At the PBE level, cubic BIr (Pm-3m) shows a magnetic moment per atom of 0.00 μB/atom.

At the r2SCAN level, trigonal Co2NaS2 (P-3m1) shows a ΔH_f of -0.63 eV per atom.

According to r2SCAN+rVV10, tetragonal ClF2In (P42/mnm) has a bulk modulus B of 45 GPa.

According to r2SCAN+U, Pb2MnTeO6 (Fm-3m) has a mass density of 8.66 g/cm3 and a formation energy with respect to competing phases of 27 meV per atom. Measurements on Pb2MnTeO6 (Fm-3m) find a density of 8.643 g/cm³ (cubic, single crystal, X-ray density).

According to r2SCANh, orthorhombic AuTe2Y (Pnnm) has an electronic band gap (r2SCANh hybrid meta-GGA) of 1.67 eV.

According to r2SCAN+U, monoclinic FeGa3O6 (Cm) has a ΔH_f of -2.05 eV per atom.

According to r2SCAN+U, tetragonal CoCsF4 (P4/mbm) has a mass density of 4.58 g/cm3.

At the r2SCAN+rVV10 level, hexagonal Cl3RbV (P63/mmc) shows a G-modulus of 8 GPa and a Young's modulus of 21 GPa.

According to GLLB-SC, BaAl2Se4 (I422) has a calculated E_g,dir − E_g (GLLB-SC) of 0.12 eV.

According to PBE, tetragonal BaLiS4V (I-4) has a ΔH_f of -1.31 eV per atom.

According to r2SCAN, monoclinic Fe7N2Ni (C2/m) has a largest atomic magnetic moment of 2.84 μB, a magnetic polarization J of 2.15 T, an absolute spin polarisation at the Fermi level of 78 % and an energy of the lowest non-ferromagnetic order relative to the ferromagnetic state of 44 meV per magnetic atom.

At the HSE06 level, cubic AgBiCs2F6 (Fm-3m) shows a magnetic moment per atom of 0.00 μB/atom.

At the PBE level, monoclinic NaNbO3 (P2/m) shows a ΔH_f of -2.44 eV per atom. Measurements on NaNbO3 (orthorhombic, Pbcm) find a formation enthalpy of -1287 kJ/mol (298 K).

According to r2SCAN, tetragonal CoFeO6Sr2 (I4/mmm) has a largest atomic magnetic moment of 2.84 μB, a magnetic polarization J of 0.67 T, an absolute spin polarisation at the Fermi level of 49 % and an energy of the lowest non-ferromagnetic order relative to the ferromagnetic state of 21 meV per magnetic atom. Experiment gives SrFe0.5Co0.5O3 (alloy, Pm-3m) a saturation moment per atom of 0.6 μB.

According to PBE, B2 AgSc (Pm-3m) has a G-modulus of 31.4 GPa and a Young's modulus of 83 GPa.

At the r2SCAN level, orthorhombic B8CaGd (Cmmm) shows a mass density of 4.56 g/cm3, a formation energy with respect to competing phases of 3 meV per atom, a cohesive energy of the solid of 6.12 eV per atom and a density of states at the Fermi level of 0.14 per eV per atom.